| crystal | symmetry | theory | result | expt. |
|---|---|---|---|---|
| CuFe₂S₄ | R3m | DFT (r2SCAN) | energy of formation -0.4 eV per atom | - |
| VPd₅Pt₆ | Cmmm | DFT (r2SCAN) | states at the Fermi level 1.13 per eV per atom | - |
| Sr2LuSbO6 | C2/m | DFT (r2SCAN) | nearest neighbours (Sb–O) 1.98 Å; nearest neighbours (Lu–O) 2.18 Å; nearest neighbours (Sr–O) 2.52 Å | - |
| CuTaS₃ | Pnma | DFT (r2SCAN) | hole mass (along a) 0.84 m_e; hole mass (along b) 1.7 m_e; hole mass (along c) 7.8 m_e | - |
| Pd8Sn2Te | I4/mmm | DFT (r2SCAN) | absorption of a small sphere in water (400 to 700 nm) 21 μm²/μm³; absorption of a small sphere in water (700 to 1350 nm) 4.8 μm²/μm³ | - |
| Na₂SrUTe₄ | I4̄m2 | r2SCAN+rVV10 | energy of formation -1.3 eV per atom | - |
| AgAlSn | P2₁/m | DFT (r2SCAN) | theoretical band gap 0.0 eV | - |
| Sr₆In₅Ga | Cmmm | DFT (r2SCAN) | states at the Fermi level per eV per atom of its element (Sr 4d) 0.37; states at the Fermi level per eV per atom of its element (In 5s) 0.048; states at the Fermi level per eV per atom of its element (In 5p) 0.54; states at the Fermi level per eV per atom of its element (Ga 4s) 0.045; states at the Fermi level per eV per atom of its element (Ga 4p) 0.67 | - |
| SrP₆N₁₂H₄ | Fmm2 | DFT (r2SCAN) | energy of formation -0.7 eV per atom | - |
| Tl₃ReClF₆ | P4/mbm | r2SCAN shifted to the HSE06 gap | refractive index at 589 nm (across c) 1.85; refractive index at 589 nm (along c) 1.87 | - |
| Ba₇BiTe₅ | Cmcm | r2SCAN+rVV10 | states at Fermi level with spin-orbit coupling 0.17 per eV per atom | - |
| BaHgPuTe₃ | P2₁/m | r2SCAN+rVV10 | nearest neighbours (Hg–Hg) 2.95 Å; nearest neighbours (Pu–Te) 3.12 Å; nearest neighbours (Hg–Te) 3.13 Å; nearest neighbours (Ba–Te) 3.41 Å | - |
| Rh₂PdSi | P4/mmm | hybrid DFT (HSE06) | theoretical band gap 0.0 eV | - |
| Ba2Pd2In3 | C2/m | DFT (r2SCAN) | colour CIELAB (L*) 78; colour CIELAB (a*) -1; colour CIELAB (b*) 8; colour CIELAB (C*) 8 | - |
| CsAg₂Br₂Cl | Cmcm | r2SCAN+rVV10 | distance to the next valence band 0.00 eV | - |
| GeSi2O6 | C2/c | DFT (r2SCAN) | mean Bader basin volume (Ge) 7.7 Å³; mean Bader basin volume (Si) 2.7 Å³; mean Bader basin volume (O) 18.4 Å³ | - |
| Sr₂MnAsO₆ | I4/m | hybrid DFT (HSE06) | theoretical band gap 1.8 eV | - |
| tetragonal V₅Si₃ | - | DFT (r2SCAN) | volume 13 Å³ per atom | volume 13.21 Å³/atom (diffraction) |
| V₃AlH₃ | Pm3̄n | DFT (r2SCAN) | energy of formation -0.3 eV per atom | - |
| IrCuGaAl | Cmme | DFT (r2SCAN) | unscreened plasma energy of free electrons 2.29 eV; least unscreened plasma energy over polarisations 2.12 eV; lowest plasmon 19.05 eV; interband onset 0.62 eV; sunlight absorbed by an opaque piece 51 %; daylight through a 10 nm film 20 % | - |
| La₅SbTe₅ | C2/m | r2SCAN+rVV10 | elastic constant (C44) 13.4 GPa; elastic constant (C55) 37.5 GPa; elastic constant (C66) 14.2 GPa; elastic constant (C15) -16.4 GPa; elastic constant (C25) 0.8 GPa; elastic constant (C35) 17.4 GPa | - |
| SrIn₂As₂ | P6₃/mmc | r2SCAN+rVV10 | elastic constant (C11) 99.1 GPa; elastic constant (C12) 29.0 GPa; elastic constant (C13) 29.7 GPa; elastic constant (C33) 97.7 GPa; elastic constant (C44) 31.0 GPa | - |
| CoGaCr₄S₈ | F4̄3m | r2SCAN shifted to the HSE06 gap | direct absorption at 589 nm 16 per μm; efficiency of an ideal solar cell 0.5 μm thick by direct absorption 25.7 % | - |
| chalcopyrite MgSiN2 | I-42d | r2SCAN with spin–orbit coupling | valence spin splitting 0.00 meV; conduction spin splitting 0.00 meV | - |